Calculated properties

2H-WSe2 by r2SCAN+D3(BJ) (remark: without LO-TO splitting) → highest optical phonon frequency at Γ 311 cm^-1; vs expt.: highest zone-centre phonon 310 cm⁻¹ (resonant Raman scattering)
tetragonal ordered In0.75Ga0.25P (space group P-4m2, no. 115) by GGA-PBE (remark: without LO-TO splitting) → highest optical phonon frequency at Γ 332 cm^-1
tetragonal TiIn (space group P4/mmm, no. 123) by WC (remark: without LO-TO splitting) → highest optical phonon frequency at Γ 242 cm^-1
cubic ordered Sn0.125Si0.875 (space group P-43m, no. 215), -0.5% biaxial strain in the (001) plane by GFN1-xTB (tight binding) (remark: without LO-TO splitting) → highest optical phonon frequency at Γ 448 cm^-1